Calculated properties

DFT-PBE gives GeSi9 (I-4) a volume of 20.7 Å³/atom.

DFT-PBE predicts that Ga7 Mn3 Ni2 (C2/c, monoclinic) has a volume of 15.2 Å³/atom.

DFT-PBEsol gives ordered Cd0.5Zn0.5F2 (Cmmm, orthorhombic) (-3% uniaxial deformation along [100]) a volume of 13.3 Å³/atom.

DFT-PBE predicts that ordered Cd0.5Hg0.5Se0.5Te0.5 (P3m1, trigonal) ((0001) plane strained biaxially by -1%) has a volume of 33.1 Å³/atom.

DFT-PBE gives Ag1 Al2 Cu1 (P2/m, monoclinic) ((001) plane strained biaxially by +1.2%) a volume of 15.5 Å³/atom.

DFT-PBEsol gives Ni1 Pd1 Si4 Ti2 (Pm, monoclinic) (+2.4% uniaxial deformation along [001]) a volume of 13.9 Å³/atom.

revPBE gives Bi1 Ni1 O3 (R3c, rhombohedral) ((0001) plane strained biaxially by +1.6%) a volume of 12.1 Å³/atom.

DFT-PBEsol predicts that ordered Sr0.5Ba0.5TiO3 (Fm-3m, cubic) has a volume of 12.2 Å³/atom.

DFT-PBE gives LaPd3B (Pm-3m) a volume of 17.2 Å³/atom. Experimentally, LaPd3B (Pm-3m) has a volume of 15.13 Å³/atom (diffraction).

PET-OMat-S (machine-learned potential) gives S2 Se1 Sn2 Zn1 (Imm2, orthorhombic) a volume of 28.4 Å³/atom.

PBE+D3 predicts that In (I4/mmm, tetragonal) has a volume of 26.7 Å³/atom. As measured, it has a volume of 25.49 Å³/atom (diffraction).

DFT-PBE predicts that ordered Ga0.75Al0.25N (Pm, monoclinic) ((001) plane strained biaxially by -1.5%) has a volume of 11.2 Å³/atom.

PET-MAD-S 1.6 (machine-learned potential) gives S1 Se2 Sn3 (Cmmm, orthorhombic) a volume of 26.6 Å³/atom.

WC gives Ca1 Cu3 Zn2 (Cmmm, orthorhombic) ((010) plane strained biaxially by -3%) a volume of 14.9 Å³/atom.

DFT-PBEsol gives ordered Hf0.75Zr0.25O2 (Amm2, orthorhombic) a volume of 10.9 Å³/atom.

RPBE gives ScInO3 (R3c) (-0.5% biaxial strain in the (10-10) plane) a volume of 12.9 Å³/atom.